Computed values

ScAl3 [Pm-3m], on the lattice of ScPt3 / LDA / electronic DOS in a window of about ±0.2 eV centered on the Fermi energy 0.269 states/eV per atom / mean magnitude of the group velocity on the Fermi surface 8.424 10⁵ m/s
WMo5Pt2 [P-4m2] / PBE / electronic DOS in a window of about ±0.2 eV centered on the Fermi energy 0.929 states/eV per atom
sobolevskite (PdBi) [P63/mmc], on the lattice of PdTe / PBEsol / electronic DOS in a window of about ±0.2 eV centered on the Fermi energy 0.439 states/eV per atom / mean magnitude of the group velocity on the Fermi surface 8.744 10⁵ m/s
hexagonal WC / PBEsol / electronic DOS in a window of about ±0.2 eV centered on the Fermi energy 0.146 states/eV per atom / ħω_p (directional average) 3.322 eV / Drude ħω_p (ab-plane component) 3.363 eV / Drude ħω_p (c-axis component) 3.237 eV / (ρλ)_avg over directions 24.69 10⁻¹⁶ Ω m² / bulk resistivity × MFP, basal plane 23.37 10⁻¹⁶ Ω m²
NbTaC2 [P4/nmm], on the lattice of HfTaC2 / r2SCAN / electronic DOS in a window of about ±0.2 eV centered on the Fermi energy 0.355 states/eV per atom
anti-rutile Ti₂N / r2SCAN / electronic DOS in a window of about ±0.2 eV centered on the Fermi energy 0.456 states/eV per atom
Hf₂ZrC₂N [P3̄m1] / PBE / electronic DOS in a window of about ±0.2 eV centered on the Fermi energy 0.167 states/eV per atom
TiMoN [P3m1] / PBE / electronic DOS in a window of about ±0.2 eV centered on the Fermi energy 0.402 states/eV per atom / mean magnitude of the group velocity on the Fermi surface 4.897 10⁵ m/s
MoAlB MAB phase [Cmcm] / rev-vdW-DF2 / electronic DOS in a window of about ±0.2 eV centered on the Fermi energy 0.233 states/eV per atom
LuZnSn [F4̄3m], same cell size and shape as LuAuSn / LDA / electronic DOS in a window of about ±0.2 eV centered on the Fermi energy 0.581 states/eV per atom / mean magnitude of the group velocity on the Fermi surface 6.068 10⁵ m/s
Ag, pressurized to 10 GPa / PBE / electronic DOS in a window of about ±0.2 eV centered on the Fermi energy 0.248 states/eV per atom / mean magnitude of the group velocity on the Fermi surface 14.68 10⁵ m/s
ordered Mg₀.₅Zn₀.₅Ag [Fm3̄m] / LDA / electronic DOS in a window of about ±0.2 eV centered on the Fermi energy 0.252 states/eV per atom / mean magnitude of the group velocity on the Fermi surface 13.54 10⁵ m/s
A15 Mo₃Ge [Pm3̄n] / LAK (remark: doubtful) / electronic DOS in a window of about ±0.2 eV centered on the Fermi energy 0.484 states/eV per atom
D022 NbGa₃ / PBE+rVV10L / electronic DOS in a window of about ±0.2 eV centered on the Fermi energy 0.163 states/eV per atom / mean magnitude of the group velocity on the Fermi surface 3.392 10⁵ m/s
HfMoSi4 [P4/mmm] / PBEsol / electronic DOS in a window of about ±0.2 eV centered on the Fermi energy 0.275 states/eV per atom / G_VRH 134.3 GPa / E_VRH 321.1 GPa / C11 288.4 GPa / C12 123.8 GPa / C13 101.5 GPa
Ta2VMoC2 [P3m1] / revPBE / electronic DOS in a window of about ±0.2 eV centered on the Fermi energy 0.432 states/eV per atom
Au / PBEsol / electronic DOS in a window of about ±0.2 eV centered on the Fermi energy 0.283 states/eV per atom / mean magnitude of the group velocity on the Fermi surface 13.39 10⁵ m/s / G_VRH 24.31 GPa / E_VRH 69.72 GPa / C11 194.6 GPa / C12 167.4 GPa; vs expt.: shear modulus = 28 GPa (fcc, polycrystal), Young's modulus = 78.5 GPa (fcc, hard-drawn metal), C11 = 192.44 GPa (single crystal, 296.5 K), C12 = 157 GPa (fcc, single crystal, 298 K)
MoRhCo₂ [P4/mmm] / PBE / electronic DOS in a window of about ±0.2 eV centered on the Fermi energy 0.787 states/eV per atom / mean magnitude of the group velocity on the Fermi surface 2.960 10⁵ m/s / spin polarisation of the electronic states near the Fermi level 1.77 % / highest spin moment of any atom 0.417 μB
NbMo₃ [P4/mmm] / r2SCAN / electronic DOS in a window of about ±0.2 eV centered on the Fermi energy 0.487 states/eV per atom / mean magnitude of the group velocity on the Fermi surface 7.446 10⁵ m/s / G_VRH 107.8 GPa / E_VRH 282.4 GPa / C11 382.4 GPa / C12 218.0 GPa
HfZrCN [P3m1] / WC / electronic DOS in a window of about ±0.2 eV centered on the Fermi energy 0.315 states/eV per atom / mean magnitude of the group velocity on the Fermi surface 5.126 10⁵ m/s
Ir, pressurized to 8 GPa / PBEsol / electronic DOS in a window of about ±0.2 eV centered on the Fermi energy 0.887 states/eV per atom / mean magnitude of the group velocity on the Fermi surface 8.061 10⁵ m/s / G_VRH 260.8 GPa / E_VRH 650.8 GPa / C11 703.4 GPa / C12 292.9 GPa; vs expt.: Ir (Fm-3m) at ambient pressure: Young's modulus = 524 GPa (bulk value), C11 = 580 GPa (single crystal, 300 K); Ir (fcc, Fm-3m) at ambient pressure: shear modulus = 209 GPa, C12 = 249 GPa
WGeSi [Fdd2], same cell size and shape as TiGeSi / revPBE / electronic DOS in a window of about ±0.2 eV centered on the Fermi energy 0.304 states/eV per atom
A15 V₃Si [Pm3̄n] / LDA / electronic DOS in a window of about ±0.2 eV centered on the Fermi energy 1.527 states/eV per atom
AlB2-type MgB₂ / r2SCAN / electronic DOS in a window of about ±0.2 eV centered on the Fermi energy 0.218 states/eV per atom / mean magnitude of the group velocity on the Fermi surface 8.698 10⁵ m/s / ħω_p (directional average) 7.116 eV / Drude ħω_p (ab-plane component) 7.294 eV / Drude ħω_p (c-axis component) 6.746 eV / (ρλ)_avg over directions 9.253 10⁻¹⁶ Ω m²; vs expt.: plasma energy = 6.3 eV (in the basal plane, 295 K, ellipsometry and reflectivity), plasma energy = 6.3 eV (roughly, along c, from the spectral weight below 1.7 eV, at room temperature, by ellipsometry and reflectivity, on a single crystal)